Calculated properties

Cs2TlBr3 (Immm) | HSE06 hybrid DFT | volume 45.7 Å³ per atom
K2AgAuCl5F (Fmm2) | HSE06 hybrid DFT | volume 27.6 Å³ per atom
YNi2Ga2 (Fddd) | DFT-LDA | volume 15.7 Å³ per atom
Mn₅C₃ (I4/mcm) | r2SCAN meta-GGA (remark: doubtful: a missing or small moment may come from starting with too little spin, or none) | volume 8.1 Å³ per atom
BaCaPt (P4/nmm) | DFT (PBEsol) | volume 29.9 Å³ per atom
TiCo₂NiSi₅ (P3m1) | DFT-LDA | volume 12.8 Å³ per atom
Zr₃TiTa₆Si₈ (P1) | MACE-MPA-0 (machine-learned potential) | volume 16.6 Å³ per atom
Bi₂WO₆ (C2/m), (100) biaxial strain, ε = -3% | r2SCAN meta-GGA | volume 13.5 Å³ per atom [measured: unstrained Bi2WO6 (C2/m): volume = 14.40 Å³/atom (diffraction)]
Ag₃InGa₂Se₆ (C2/m), [100] axis strained uniaxially by +3% | DFT (PBEsol) | volume 20.5 Å³ per atom
BaCdSn₂O₆ (R32) | DFT (PBEsol) | volume 13.3 Å³ per atom
LaPt₂Zn₂ (P4/mmm) | HSE06 hybrid DFT | volume 19.7 Å³ per atom
Zr₃GeP (P1̄) | DFT (PBEsol) | volume 19.4 Å³ per atom